Crystal & Symmetry & System & Theory & Remark & Result & experiment \\
\hline
GaSbSeTe2 & - & nanosheet & DFT-HSE06 & - & calculated minimum direct band gap 1.402 eV & - \\
Ga2GeMgN4 & I-4, No. 82 & - & DFT-PBEsol & - & formation energy per atom -0.59 eV atom⁻¹ & - \\
Be2MgZn2O5 & Cm & +1.5% biaxial strain in the (001) plane & DFT-PBEsol & - & energy difference ΔE with respect to the unstrained lattice 2.233 meV/atom; average in-plane stress (tensile positive) 2.555 GPa & - \\
MnO6Se2 & P21/c, No. 14 & - & DFT-r2SCAN & - & largest atomic spin magnetic moment 2.819 Bohr magnetons & - \\
LiNaNb2O6 & R3, No. 146 & -1.5% biaxial strain in the (11-20) plane & DFT-PBEsol & - & length of lattice vector c 14.60 Å; crystal density 4.441 g/cm3; average nearest-neighbor distance ⟨dNN⟩ 1.951 Å; shortest Li nearest-neighbour distance 2.140 Å; distance from Li to its farthest first-shell neighbor 2.268 Å; strain component in the direction normal to (11-20) 0.983 % & - \\
Ag2MnSnS4 & I-42m & - & DFT-PBEsol & - & volume 22.6 Å³ per atom & - \\
FeLa2O6Ti & P4/mmm, No. 123 & - & DFT-PBE & - & formation energy per atom -2.82 eV atom⁻¹ & - \\
As2GaIn4Sb3 & Cm, No. 8 & +1.5% biaxial strain in the (100) plane & DFT-PBEsol & - & energy difference ΔE with respect to the unstrained lattice 3.765 meV/atom; average in-plane stress (tensile positive) 1.291 GPa & - \\
Ag & Fm-3m & - & WC & doubtful & average DOS within approximately ±0.2 eV of the Fermi level 0.263 states/eV per atom & - \\
AlN & Fm-3m & - & rSCAN & - & volume 8.2 Å³ per atom & AlN (P63mc): volume 10.43 Å³/atom (diffraction) \\
Cd5SSe4 & R3m & +2% biaxial strain in the (001) plane & DFT-HSE06 & - & calculated band-gap energy 1.53 eV & - \\
Hf2Ni3Si4 & Cmce & +3% biaxial strain in the (001) plane & DFT-PBEsol & - & calculated band-gap energy 0.00 eV & - \\